Calculated properties

When In2 O6 Pb1 Zr1 (#155) (at a pressure of 3 GPa) is calculated with r²SCAN, the lattice parameter a is 5.770 Å, the unit cell dimension c is 13.83 Å, the ρ_calc is 7.796 g cm⁻³, the avg. NN distance r_NN is 2.084 Å, the minimum first-shell distance around Pb is 2.367 Å and the distance from lead to the furthest atom in its first coordination sphere is 2.367 Å.

When ZrTi3Si3Ge (Pm) (-1.6% biaxial strain in the (001) plane) is calculated with PBEsol, the lattice parameter a is 5.000 Å, the lattice parameter b is 3.626 Å, the unit cell dimension c is 6.735 Å, the ρ_calc is 5.326 g cm⁻³, the avg. NN distance r_NN is 2.497 Å and the minimum first-shell distance around Zr is 2.588 Å.

When berthierite (FeSb2S4) (Pnma) (at 8 GPa) is calculated with r²SCAN, the lattice parameter a is 10.78 Å, the lattice parameter b is 3.583 Å, the unit cell dimension c is 13.04 Å, the ρ_calc is 5.641 g cm⁻³, the avg. NN distance r_NN is 2.324 Å and the minimum first-shell distance around Fe is 2.188 Å. When FeSb2S4 (berthierite, Pnma) at ambient pressure is measured, the density is 4.645 g/cm³ (calculated from X-ray cell). When FeSb2S4 (orthorhombic berthierite, Pnma) is measured, a = 11.385, b = 3.765, c = 14.147 Å (Pnma setting, powder XRD, on the paper's own axes).

When B24 Gd3 La1 (#123) is calculated with PBE+U, the lattice parameter a is 4.120 Å and the unit cell dimension c is 16.48 Å.

When a sheet of MnZnPCl is calculated with PBE (remark: not the ground state), the lattice parameter a is 4.003 Å, the avg. NN distance r_NN is 2.379 Å and the thickness d from the bottommost to the topmost atom is 3.509 Å.

We ran PBE on Mo1 Ru1 Si1 (#189) and found that its lattice parameter a is 6.194 Å, its unit cell dimension c is 3.847 Å, its ρ_calc is 8.772 g cm⁻³ and its avg. NN distance r_NN is 2.460 Å.

When N2 Si1 Zn1 (#187) is calculated with PBE+D3(BJ), the lattice parameter a is 3.141 Å, the unit cell dimension c is 5.411 Å, the ρ_calc is 4.362 g cm⁻³, the avg. NN distance r_NN is 1.814 Å, the minimum first-shell distance around Zn is 1.814 Å and the distance from zinc to the furthest atom in its first coordination sphere is 1.814 Å.

When As1 Co2 K1 Sb1 (#107) (-2.25% uniaxial deformation along [001]) is calculated with PBEsol, the lattice parameter a is 3.810 Å, the unit cell dimension c is 13.95 Å, the ρ_calc is 5.798 g cm⁻³, the avg. NN distance r_NN is 2.520 Å, the minimum first-shell distance around Sb is 2.467 Å and the distance from antimony to the furthest atom in its first coordination sphere is 2.467 Å.

When CoPt7Ni6 (C2/m) is calculated with LDA, the lattice parameter a is 8.030 Å, the lattice parameter b is 3.764 Å, the unit cell dimension c is 11.84 Å, the ρ_calc is 16.77 g cm⁻³, the avg. NN distance r_NN is 2.577 Å and the conventional unit cell angle β is 100.6 degrees.

When Ni1 Si1 W1 (#38) is calculated with PBE, the lattice parameter a is 7.670 Å, the lattice parameter b is 4.846 Å, the unit cell dimension c is 8.096 Å, the ρ_calc is 11.95 g cm⁻³, the avg. NN distance r_NN is 2.431 Å and the minimum first-shell distance around W is 2.690 Å.

When Ga6 Ti1 W1 (#12) is calculated with PBE, the lattice parameter a is 9.453 Å, the lattice parameter b is 3.779 Å, the unit cell dimension c is 7.610 Å, the ρ_calc is 8.671 g cm⁻³, the avg. NN distance r_NN is 2.676 Å and the conventional unit cell angle β is 113.7 degrees.

We ran r²SCAN on rocksalt TiC (#225) (at a pressure of 2 GPa) and found that its lattice parameter a is 4.322 Å, its ρ_calc is 4.926 g cm⁻³, its avg. NN distance r_NN is 2.161 Å, its minimum first-shell distance around C is 2.161 Å, its distance from carbon to the furthest atom in its first coordination sphere is 2.161 Å and its volumetric strain is -0.753 %. Measurements on TiC (Fm-3m) at ambient pressure find a = 4.32 Å. Measurements on TiC (cubic, Fm-3m) at ambient pressure find a density of 4.93 g/cm³ (293 K).

We ran PBE on spinel ZnCr2S4 (collinear AFM, moments changing sign from one (001) plane to the next) and found that its lattice parameter a is 10.01 Å, its ρ_calc is 3.944 g cm⁻³ and its avg. NN distance r_NN is 2.359 Å. When ZnCr2S4 (kalininite, spinel, Fd-3m) is measured, the density is 4.045 g/cm³ (natural mineral with minor Cu, V and Sb, calculated from X-ray cell). When ZnCr2S4 (spinel, Fd-3m) is measured, a = 9.92 Å.

We ran PBEsol on Co1 Ni4 Pt3 Si8 (#8) and found that its lattice parameter a is 10.52 Å, its lattice parameter b is 6.829 Å, its unit cell dimension c is 5.764 Å, its ρ_calc is 8.854 g cm⁻³, its avg. NN distance r_NN is 2.302 Å and its conventional unit cell angle β is 90.41 degrees.

We ran PBE+U on Bi2 Eu1 O9 Ta2 (#41) and found that its lattice parameter a is 5.591 Å, its lattice parameter b is 25.60 Å and its unit cell dimension c is 5.623 Å.

When Mo1 N2 Ti1 (#174) (+4.5% (0001) biaxial strain) is calculated with PBEsol, the lattice parameter a is 5.287 Å, the unit cell dimension c is 5.444 Å, the ρ_calc is 6.495 g cm⁻³, the avg. NN distance r_NN is 2.058 Å, the minimum first-shell distance around N is 2.018 Å and the distance from nitrogen to the furthest atom in its first coordination sphere is 2.144 Å.

We ran PBEsol on monoclinic HfO2 (#14) (at a pressure of 9 GPa) and found that its lattice parameter a is 4.966 Å, its lattice parameter b is 5.152 Å, its unit cell dimension c is 5.081 Å, its ρ_calc is 10.87 g cm⁻³, its avg. NN distance r_NN is 2.039 Å and its minimum first-shell distance around O is 2.010 Å. In experiments on HfO2 (P21/c), a = 5.117, b = 5.175, c = 5.291 Å (on the paper's own axes). In experiments on HfO2 (monoclinic, baddeleyite type, P21/c) at ambient pressure, the density is 10.108 g/cm³ (298 K, X-ray density).

We ran PBE on Si4 Ta1 Ti1 (#22) (at a pressure of 8 GPa) and found that its lattice parameter a is 4.742 Å, its lattice parameter b is 8.171 Å, its unit cell dimension c is 8.536 Å, its ρ_calc is 6.851 g cm⁻³, its avg. NN distance r_NN is 2.518 Å and its minimum first-shell distance around Ti is 2.546 Å.

When Cu1 S2 Ta1 (#186) is calculated with PBE, the lattice parameter a is 3.376 Å, the unit cell dimension c is 13.34 Å, the ρ_calc is 7.787 g cm⁻³, the avg. NN distance r_NN is 2.314 Å, the minimum first-shell distance around S is 2.211 Å and the distance from sulfur to the furthest atom in its first coordination sphere is 2.524 Å.

When BiSc2InN4 (P4/mmm) (-2% biaxial strain in the (001) plane) is calculated with PBEsol, the lattice parameter a is 4.582 Å, the unit cell dimension c is 4.784 Å, the ρ_calc is 7.764 g cm⁻³, the avg. NN distance r_NN is 2.291 Å, the minimum first-shell distance around Sc is 2.291 Å and the distance from scandium to the furthest atom in its first coordination sphere is 2.392 Å.

We ran PBEsol on GeHf2O6 (C222) (at 2 GPa) and found that its lattice parameter a is 5.933 Å, its lattice parameter b is 9.954 Å, its unit cell dimension c is 6.448 Å, its ρ_calc is 4.584 g cm⁻³, its avg. NN distance r_NN is 1.816 Å and its minimum first-shell distance around O is 1.733 Å.

When SrFe2P4O14 (P-1) (spins ferromagnetic) is calculated with PBEsol, the lattice parameter a is 4.818 Å, the lattice parameter b is 7.147 Å, the unit cell dimension c is 7.856 Å, the ρ_calc is 3.521 g cm⁻³ and the avg. NN distance r_NN is 1.617 Å. As measured, SrFe2P4O14 (P-1) has a = 4.795, b = 7.108, c = 7.83 Å (diffraction, on the paper's own axes).

When CaZrO3 (P3m1) (-2% biaxial strain in the (0001) plane) is calculated with LDA, the lattice parameter a is 3.455 Å, the unit cell dimension c is 5.724 Å, the ρ_calc is 5.032 g cm⁻³, the avg. NN distance r_NN is 2.116 Å, the minimum first-shell distance around O is 2.000 Å and the distance from oxygen to the furthest atom in its first coordination sphere is 2.590 Å. When unstrained CaZrO3 (perovskite type, Pnma) is measured, the density is 4.621 g/cm³ (X-ray cell volume).

When Sb1 Tm1 Zr1 (#139) (+2.4% uniaxial deformation along [110]) is calculated with PBEsol, the lattice parameter a is 4.323 Å, the unit cell dimension c is 16.19 Å, the ρ_calc is 8.388 g cm⁻³, the avg. NN distance r_NN is 3.052 Å, the minimum first-shell distance around Tm is 3.088 Å and the distance from thulium to the furthest atom in its first coordination sphere is 3.159 Å. Measurements on unstrained Sb1 Tm1 Zr1 (I4/mmm) find a = 4.174 Å (powder X-ray diffraction).